Computed values

Task: estimate the HSE06 result for tetragonal AgYS2 (I41/amd, #141).
Answer: computed energy gap 1.72 eV

Task: estimate the r²SCAN result for trigonal RbNaTeCl6 (P312, #149) (-2.4% axial strain in the [1-100] direction).
Answer: lattice parameter a 6.900 Å, cell length c 7.160 Å, D_calc 2.480 g/cm3, avg. NN distance r_NN 2.665 Å, d_min(Na–first shell) 2.775 Å and longest Na bond length in the first coordination shell 2.791 Å

Q: What does PBEsol give for rhombohedral Ga4BP4Sb (R3m, #160) (under 12 GPa)?
A: The minimum optical phonon frequency ω_min at the Γ point (imaginary modes negative) is 26.74 cm-1.

Task: estimate the r²SCAN result for monoclinic CsCuAlF6 (C2, #5) (cell parameters taken from CsAgAlF6).
Answer: avg. NN distance r_NN 1.983 Å

Q: What does HSE06 give for tetragonal K2ZnGeO4 (I-4, #82)?
A: The computed energy gap is 4.71 eV.

Q: What does PBEsol give for Ag4Zn2Si2Se3S5 (P1) (+4.5% uniaxial strain along [100], other dimensions held) (remark: doubtful)?
A: The relative permittivity ε_r (electronic contribution, averaged over directions) is 7.357 and the orientationally averaged refractive index in the long-wavelength limit is 2.712.

Q: What does PET-OMAD-S (machine-learned potential) give for tetragonal Nb2Co (I4/mcm, #140) (biaxially strained by +1.5% in the (110) plane) (remark: without LO-TO splitting)?
A: The top zone-centre optical mode is 264 cm-1.

Task: estimate the PBEsol result for monoclinic LaHTeS (Pm, #6).
Answer: nearest-neighbor distance averaged over S atoms 2.102 Å

Task: estimate the DD-RSH-CAM result for monoclinic HgCN2 (P21/c, #14) (+2.4% axial strain in the [001] direction).
Answer: computed minimum direct band gap 4.313 eV

Experimentally, CuAl (C2/m) has a volume of 14.03 Å³/atom (diffraction).
Task: estimate the HSE06 result for CuAl (P42/mmc).
Answer: volume per atom 13.7 Å³ per atom

Q: What does HSE06 give for In4BP3Sb2 (Cm)?
A: The ΔE_f is -0.12 eV atom⁻¹.

Q: What does HSE06 give for AlGaSb2 (P3m1) (3 + 3 superlattice)?
A: The computed energy gap is 1.12 eV.

Experiment gives NaCaAsO4 (Pnma) a volume of 14.32 Å³/atom (173 K, diffraction).
Q: What does SevenNet-0 (machine-learned potential) give for tetragonal NaCaAsO4 (I-4, #82)?
A: The volume per atom is 18.4 Å³ per atom.

Q: What does DD-PBE0 give for tetragonal Rb2AsF5 (I4mm, #107)?
A: The computed minimum direct band gap is 9.311 eV.

Experiment gives TiC (Fm-3m) a volume of 10.13 Å³/atom (diffraction).
Task: estimate the GFN1-xTB (tight binding) result for rock-salt TiC (Fm-3m).
Answer: volume per atom 9.8 Å³ per atom

Task: estimate the SevenNet-0 (machine-learned potential) result for Zr3VRu4 (Im-3m).
Answer: B_0 199 GPa

Task: estimate the LDA result for CrB-type YSi (+1.6% axial strain in the [100] direction).
Answer: DOS within ~0.2 eV of E_F 0.519 states/eV per atom, mean carrier speed at the Fermi energy 4.374 10⁵ m/s, strain energy 2.383 meV per atom and tension-positive uniaxial stress 2.332 GPa

Q: What does r²SCAN give for tetragonal BaIn2Sb (P4mm, #99)?
A: The resistivity–mean free path product in the basal plane is 28.84 10⁻¹⁶ Ω m² and the bulk resistivity × MFP, c direction is 391.9 10⁻¹⁶ Ω m².

Q: What does PBEsol give for monoclinic Ra2SrSeS2 (C2/c, #15)?
A: The Voigt–Reuss–Hill shear modulus is 24.13 GPa, the E_VRH is 60.91 GPa, the highest phonon frequency at q = 0 for the cell used in the calculation is 218.0 cm-1, the enthalpy of mixing ΔH_mix from the Immm end members Ra2SrS3 and Ra2SrSe3 is 5.706 meV per atom, the VRH Poisson's ratio is 0.262 and the v_L (polycrystal) is 3.630 km/s.

Task: estimate the HSE06 result for KGeO6I (P312) (remark: without LO-TO splitting).
Answer: top zone-centre optical mode 739 cm-1

Q: What does r2SCAN+rVV10 give for BaPbHgO2Br2 (Cm)?
A: The average electron effective mass is 0.77 mₑ.

Q: What does r2SCAN+rVV10 give for tetragonal WZnAl2 (I-4m2, #119)?
A: The DOS within ~0.2 eV of E_F is 0.123 states/eV per atom.

Task: estimate the LDA result for tetragonal LiBSiS4 (I-4, #82).
Answer: computed minimum direct band gap 2.897 eV

Task: estimate the r²SCAN result for orthorhombic CaBaTi2O6 (Amm2, #38) (remark: doubtful: two programs disagree under PBEsol).
Answer: B_0 98 GPa